Computed values

At the GGA-PBEsol level, antimony replacing germanium (6-fold site) in Ge3Si3N8 [Imm2, #44] (substitution level 1/6) (remark: doubtful: two programs disagree under PBEsol) shows a ΔE_sub of 3.60 eV.
According to GGA-PBE, the (010) surface of SrZrAl2Ge2 [Imm2] (4.2 Å film) has an electronic DOS in a window of about ±0.2 eV centered on the Fermi energy of 0.669 states/eV per atom.
At the GGA-PBEsol level, intermetallic ReRu3(0001) surface [P63/mmc, #194] (film thickness 6.4 Å) shows a work function of 5.02 eV.
At the GGA-PBE level, B6P5N [P31m] shows a volume per atom of 10.8 A^3/atom.
According to HSE06, a slab model of the (100) surface of hafnium oxide (HfO2) (around 9 angstroms thick, outermost hafnium swapped out for zirconium) has a calculated direct band gap of 4.471 eV.
According to GGA-PBE, a neutral O vacancy (site 1 of 6) in SnCuO2 [Pm] (24-atom cell) has an average outward movement of the atoms coordinating the defect site of 0.110 Å and a maximum host-atom displacement of 0.234 Å.
According to GGA-PBE, a (11-20)-oriented surface of gallium aluminum nitride (GaAlN2) [P3m1, #156] (film thickness 4.8 Å) has an E_vac − E_CBM of 3.92 eV.
At the LDA level, a two-dimensional structure of orthorhombic GeSe (2L) shows a VBM depth below vacuum of 4.45 eV. In experiments on GeSe (orthorhombic (GeS-type, Pnma)), the ionisation energy is 5.47 eV (photoemission).